First-principles data

Compound	Symmetry	System	Method	Remark	Result	experiment
alpha-PbO2-type SnO2	Pbcn	(100) surface, 7.2 Å film	PW91	-	ionization energy 7.8 eV	SnO2 (P42/mnm): ionisation energy = 8.6 eV
BaAgAs (barium silver arsenide)	P6$_{3}$/mmc	(11$\bar{2}$0)-oriented surface, 11.4 Å film	WC	-	surface energy 0.9 J/m2	-
MnFeNi	Pmmm	(110) surface, 8.0 Å film	PBEsol	doubtful	density of states within about 0.2 eV of the Fermi level 1.203 states/eV per atom; spin polarisation near the Fermi level -7.27 %; largest spin moment on one atom 2.425 μB	-
WMoSi$_{4}$ (tungsten molybdenum silicide)	Cmmm	(010)-oriented surface, 11.7 Å film	PBEsol	-	work function 4.5 eV	-
IrSbTe	Pca2$_{1}$	-	r²SCAN	-	theoretical band gap 0.7 eV	-
β-Ga2O3	C2/m	-	LDA	doubtful: it includes the strain energy of another functional's geometry	formation energy -2.1 eV/atom	formation enthalpy = -1080 kJ/mol (298 K)
ZrTiPt$_{2}$Se$_{4}$Te$_{4}$	-	nanosheet	HSE06	doubtful: it includes the strain energy of another functional's geometry	energy of mixing from TiPtSe2Te2 and ZrPtSe2Te2 as such sheets 3.713 meV/atom	-
Al2S3	R-3c	(10-11) surface, 5.0 Å film	PBE+D3	-	ionization energy 6.0 eV	-
intermetallic MgIn$_{5}$	-	film with its surfaces parallel to the (10$\bar{1}$0) planes, about 10 Å thick ({11-20} on the underlying hexagonal axes), with Cd for the outermost In	PBEsol	-	work function 4.0 eV	-
Sb$_{2}$Te$_{3}$	-	Bi replacing Te ($\mathrm{Bi_{Te}}$) (6-fold site) in a sheet, under -0.5% of biaxial strain in its plane, 4.76% Bi	PW91	-	work function 4.5 eV	-
BiSbSe$_{2}$Te	-	nanosheet	r²SCAN	-	electron affinity 4.7 eV	-
TiMoC (titanium molybdenum carbide)	P3m1	-	PBE	-	lowest optical phonon at the zone centre (negative if imaginary) 171.1 cm⁻¹	-
intermetallic Co$_{3}$Ni$_{2}$ (001)	C2/m	11.6 Å film	PBEsol	-	surface energy 3.0 J/m2	-
InSe (indium selenide)	-	nanosheet	HSE06	-	electron affinity 3.9 eV	-
In$_{3}$P$_{2}$Sb	C222	Si replacing P ($\mathrm{Si_{P}}$) (site 1 of 3), 25% Si	PBE	-	theoretical gap between filled and empty levels 0.000 eV	-
β-ZrNCl	-	-	PBE+D3(BJ)	-	lattice constant a 3.593 Å; lattice constant c 27.49 Å	a = 3.604, c = 27.672 Å (diffraction)
Zn$_{2}$TeSe	P$\bar{4}$m2	neutral Te vacancy ($\mathrm{V_{Te}}$), 32-atom cell, from the pure elements	PBEsol	-	formation energy 2.9 eV	-
NiB	Cmcm	-	PBEsol	-	formation energy -0.3 eV/atom	formation enthalpy = -46 kJ/mol (quoted from thermochemical reference data)
MoO$_{3}$ (molybdenum oxide)	P4/nmm	-	r²SCAN	-	volume 14 Å³/atom	MoO3 (Pnma): volume = 12.68 Å³/atom (diffraction)
Sn$_{2}$Pt$_{2}$Se$_{5}$S$_{3}$	-	nanosheet	PBEsol	doubtful	ionization energy 5.5 eV	-
monoclinic HfO$_{2}$	P2$_{1}$/c	-	SevenNet-l3i5 (machine-learned potential)	-	volume 12 Å³/atom	volume = 11.53 Å³/atom (diffraction)
WMo$_{3}$S$_{8}$ (tungsten molybdenum sulfide)	Pm	nanosheet, 2 layers	HSE06@PBE	doubtful	ionization energy 5.5 eV	-
Sc5InN6	C2/m	(100) surface, 20.5 Å film	PBE	-	surface energy 1.2 J/m2	-
Co2PtCu	Pmmm	(110) surface, 4.2 Å film	EAM (force field)	-	surface energy 2.2 J/m2	-
HfSiO$_{4}$	Cmmm	-	PBE0@PBE	-	theoretical widest gap near the Fermi level 4.500 eV; theoretical gap between filled and empty levels 4.500 eV	HfSiO4 (amorphous): band gap = 6.0 eV
GaSbSe2Te	R3m	sheet, 1 layer	MACE-MPA-0+D3(BJ) (machine-learned potential)	-	cleavage energy 0.5 J/m2	-
MnP-type NiSi (001)	-	11.2 Å film	PBE	-	surface energy 1.8 J/m2	-
InSb (indium antimonide)	P3m1	Al replacing In ($\mathrm{Al_{In}}$), 1 in 18	r2SCANh	-	theoretical widest gap near the Fermi level 0.276 eV; theoretical gap between filled and empty levels 0.276 eV	undoped InSb (ZnS type, F-43m): band gap = 0.17 eV (298 K)
Cu2Sb-type MnAlGe	P4/nmm	(100) surface, 9.6 Å film	PBEsol	-	net magnetic moment 0.8 μB/atom	-
InAlN$_{2}$ (indium aluminum nitride)	R3m	C replacing N ($\mathrm{C_{N}}$) (next to 1 Al and 3 In), 1 in 14	r²SCAN	-	largest spin moment on one atom 0.246 μB	-
ZnN4H8Br2	C2/m	Si substituting for N, 1 in 8	LDA	-	net spin moment of the cell 1 μB	-
Ga$_{2}$AlN$_{3}$ (gallium aluminum nitride)	Cm	neutral Ga vacancy ($\mathrm{V_{Ga}}$) (site 1 of 4), 24-atom cell, from the pure elements	MACE-MPA-0 (machine-learned potential)	-	formation energy 6.9 eV	-